optB86b-vdW predicts that pyrite-type NiS2 has a shear modulus (isotropic average) of 49.8 GPa, a Young's modulus of a randomly oriented polycrystal of 129 GPa, a ν (polycrystalline) of 0.293, an elastic stiffness constant C11 of 158 GPa, an elastic stiffness constant C12 of 76.2 GPa and an elastic stiffness constant C13 of 76.2 GPa.
revPBE+D3 predicts that SiI4 [Pa-3] has an a-axis lattice constant of 11.660 Å. When it is measured, a = 12.01 Å (cubic).
r²SCAN0 predicts that BiErPd [F-43m, cubic] has an a-axis lattice constant of 6.600 Å. Experimentally, it has a = 6.595 Å (300 K, powder X-ray diffraction).
G₀W₀@r²SCAN+U predicts that hausmannite (Mn3O4) (r2SCAN+U relaxed structure) has a computed band gap of 2.59 eV.
PBE0 gives D022 Al3Ta [I4/mmm, tetragonal] an E_f of -0.44 eV per atom. As measured, Al3Ta (I4/mmm) has a formation enthalpy of -0.247 eV/atom (298 K, Knudsen effusion mass spectrometry).
OFR2 gives α-GeTe [R3m] a computed band gap of 0.45 eV. When GeTe (R3m) is measured, the band gap is 0.6 eV (distorted rock salt).
HSE06+D3 predicts that ZnTe [F-43m] has an E_f of -0.53 eV per atom. Experiment gives it a formation enthalpy of -120.5 kJ/mol (zincblende, 298 K).
MS2 predicts that hcp Cd has a shear modulus (isotropic average) of 28.6 GPa, a Young's modulus of a randomly oriented polycrystal of 73.8 GPa, a ν (polycrystalline) of 0.293, an elastic stiffness constant C11 of 141 GPa, an elastic stiffness constant C12 of 50.4 GPa and an elastic stiffness constant C13 of 40.5 GPa. In the lab, Cd (P63/mmc) shows a shear modulus of 24.132 GPa (cast), a Young's modulus of 55 GPa (298 K), a Poisson's ratio of 0.3 (polycrystal, 295 K), a C11 of 110 GPa, a C12 of 39.8 GPa (single crystal, 298 K) and a C13 of 39.9 GPa (single crystal, 300 K).